Computed values

PtPbBiO6 (P312) by HSE06 (remark: without LO-TO splitting) → highest Γ-point phonon frequency 586 cm-1
CuAl (I4_1/amd, #141) by SG4 → ab-plane ρ × λ 7.283 10⁻¹⁶ Ω m², ρλ product along [001] 8.964 10⁻¹⁶ Ω m²
SrCaBi2O6 (R3), -1.5% biaxial strain in the (10-10) plane by r2SCAN → lattice parameter c 14.33 angstrom, mass density 7.108 g cm⁻³, mean NN distance 2.173 angstrom, smallest first-neighbour distance of strontium 2.476 angstrom, d_max from Sr to its first coordination shell 2.784 angstrom, lattice strain Δd/d0 of the (10-10) planes 1.303 %
rhombohedral TaBiBa2O6, (10-10) biaxial strain, ε = -1% by PBEsol → lowest optical phonon frequency at Γ (imaginary shown as negative) 62.72 cm-1, average ε∞ 5.701, directionally averaged long-wavelength refractive index 2.388
Zn4TeSeCl4 (C2/m, #12) by PBEsol+D3(BJ) → electronic DOS in a window of about ±0.4 eV centered on the Fermi energy 0.086 states/eV per atom
TiVInC (P-3m1) by HSE06 → calculated band-gap energy 0.00 eV
SnCN2 (P6_3/mmc, #194) by MACE-MPA-0 (machine-learned potential) → cell volume per atom 16.7 Å³/atom
MgTe (P4_2/mnm, #136) by HSE06 → calculated smallest direct gap 3.275 eV; vs observed: MgTe (F-43m): band gap = 3.67 eV (2 K)
InLaOTe2 (Aem2, #39) by HSE06 → hole eff. mass (directional harmonic avg.) 0.450 m_0
FeCsF6 (R-3m, #166) by TM → E_f -2.22 eV/atom
Al4CO4 (Cmc2_1, #36) by r2SCAN → unit-cell edge length a 5.738 angstrom, unit cell dimension b 8.539 angstrom, lattice parameter c 9.095 angstrom, mass density 2.742 g cm⁻³, mean NN distance 1.799 angstrom, smallest first-neighbour distance of carbon 1.897 angstrom; vs observed: a = 5.76, b = 8.537, c = 9.121 Å (diffraction, on the paper's own axes)
RhZrLiSi (F-43m, #216) by WC → hole eff. mass (directional harmonic avg.) 0.956 m_0
MoCs2Br6 (Fm-3m, #225) by PBEsol → magnetic moment 0.22 μB per atom
ZnLi2GeSe4 (I-42m, #121) by rev-vdW-DF2 → calculated smallest direct gap 1.079 eV; vs observed: ZnLi2GeSe4 (monoclinic, Pc): band gap = 1.86 eV
V10ZrHf (C2/m, #12), (001) biaxial strain, ε = +0.8% by PBEsol (remark: without LO-TO splitting) → highest Γ-point phonon frequency 267 cm-1
Al2Ga3N4Sb (R3m, #160) by SevenNet-l3i5 (machine-learned potential) → VRH shear modulus G 39.70 GPa, polycrystalline Young's modulus (Hill) 105.9 GPa, stiffness matrix element C11 226.1 GPa, stiffness matrix element C12 91.69 GPa, stiffness matrix element C13 45.16 GPa, stiffness matrix element C33 163.6 GPa
CaLa2Te3 (P-3m1) by PET-OMat-S (machine-learned potential) → stiffness matrix element C44 37.62 GPa, Poisson's ratio (Hill) 0.300, longitudinal wave speed cL in a polycrystal 3.587 km/s, transverse elastic wave velocity in the polycrystal 1.917 km/s, Debye characteristic temperature from elastic data 197.4 K
GeCO2Cl (C2/m, #12), lattice fixed to that of PbCO2Cl by TPSSh → calculated band-gap energy 3.18 eV
LaHBrI (R3m, #160), under 0.5 GPa by HSE06+BSE (remark: doubtful) → lowest direct exciton binding energy 0.483 eV, lowest bright exciton energy 4.046 eV, BSE refractive index at 589 nm 2.355
CGe2Si5 (Pmm2, #25) by LDA → electronic DOS in a window of about ±0.2 eV centered on the Fermi energy 0.080 states/eV per atom
WTiP (Pmmn, #59) by rVV10 → electronic DOS in a window of about ±0.2 eV centered on the Fermi energy 0.638 states/eV per atom
TiSe2 (Pbcn), -2.4% biaxial strain in the (001) plane by r2SCAN → cell volume per atom 21.3 Å³/atom; vs observed: unstrained TiSe2 (P-3m1): volume = 21.80 Å³/atom (diffraction)
Al4NiCuRh6 (I4/mmm, #139), (100) biaxial strain, ε = -2.25% by HSE06 → magnetic moment 0.14 μB per atom
Zn2HgMgS4 (R3m, #160) by PBEsol → cell volume per atom 21.5 Å³/atom
Pb2P2Te5 (P-3m1, #164) by rVV10 → lowest optical phonon frequency at Γ (imaginary shown as negative) -67.66 cm-1
InRb2AsI6 (R3, #146), under 1 GPa by r2SCAN (remark: without LO-TO splitting) → highest Γ-point phonon frequency 125 cm-1
NiCoZr2 (P2_1/m, #11), (001) biaxial strain, ε = +0.5% by HSE06 → electronic DOS in a window of about ±0.2 eV centered on the Fermi energy 0.621 states/eV per atom, strain energy per atom 0.346 meV per atom, mean biaxial stress (tension positive) 0.875 GPa
TlRuBa2O6 (Fm-3m, #225) by r2SCAN (remark: not the ground state) → cell volume per atom 14.5 Å³/atom
CGe13 (I-4m2, #119) by PBEsol → cell volume per atom 21.1 Å³/atom
ZnBeO2 (I-42d, #122), (100) biaxial strain, ε = +0.5% by HSE06 → calculated band-gap energy 4.57 eV
In2O3 (C2/m, #12), uniaxially strained by -1.5% along [100] by HSE06 → cell volume per atom 12.1 Å³/atom; vs observed: unstrained In2O3 (R-3c): volume = 12.61 Å³/atom (diffraction)
In2Cs (Imma, #74) by HSE06 → electronic DOS in a window of about ±0.2 eV centered on the Fermi energy 0.700 states/eV per atom, VRH shear modulus G 7.48 GPa, polycrystalline Young's modulus (Hill) 19.47 GPa, Poisson's ratio (Hill) 0.301, longitudinal wave speed cL in a polycrystal 2.208 km/s, transverse elastic wave velocity in the polycrystal 1.177 km/s